Calculated properties

1T-NbSe2 in P-3m1
functional: MACE-MPA-0 (machine-learned potential)
remark: doubtful: it includes the strain energy of another functional's geometry
heat of formation: -0.82 eV per atom

SnHfSi₂O₈ in Imm2
functional: DFT (PBEsol)
heat of formation: -2.62 eV per atom

SrSc₂ZrO₆ in R32
functional: DFT (PBEsol)
heat of formation: -3.33 eV per atom

Ca₂HfO₄ in Pbam
functional: SCAN
remark: doubtful: it includes the strain energy of another functional's geometry
heat of formation: -3.62 eV per atom

CrMoN₂ in P3m1
functional: PET-OMat-S (machine-learned potential)
heat of formation: -0.52 eV per atom

Al₃P₂As in P3m1
functional: DFT (PBEsol)
heat of formation: -0.52 eV per atom

BaSc₂ZrO₆ in R32
functional: MACE-MPA-0 (machine-learned potential)
heat of formation: -3.29 eV per atom

NiAg in P4/mmm
functional: DFT (LDA)
heat of formation: 0.32 eV per atom

NbSnC2 in R3m
functional: DFT (PBEsol)
heat of formation: 0.55 eV per atom

TiTaAl4 in Amm2
functional: PET-OMAD-S (machine-learned potential)
heat of formation: -0.31 eV per atom

lanarkite (Pb₂SO₅)
functional: SCAN
heat of formation: -1.60 eV per atom
lab value: formation enthalpy = -1182 kJ/mol, or -1.531 eV/atom (lanarkite, 298 K)

Mo₂Ni₃Ag₃ in Pm
functional: DFT (PBE)
remark: doubtful: it includes the strain energy of another functional's geometry
heat of formation: 0.41 eV per atom

Hf₃VAlSi₃ in Pm
functional: PW91
remark: doubtful: it includes the strain energy of another functional's geometry
heat of formation: -0.56 eV per atom

NiAs-type CrSb in P6₃/mmc
functional: DFT (LDA)
heat of formation: 0.19 eV per atom
lab value: formation enthalpy = -5.999 kJ/mol (powder, 298 K, high-temperature direct synthesis calorimetry)

Ba₃O₂S in I4/mmm
functional: DFT (PBEsol)
heat of formation: -2.25 eV per atom

Sc₃Al in P6₃/mmc
functional: DFT (LDA)
remark: doubtful: it includes the strain energy of another functional's geometry
heat of formation: -0.28 eV per atom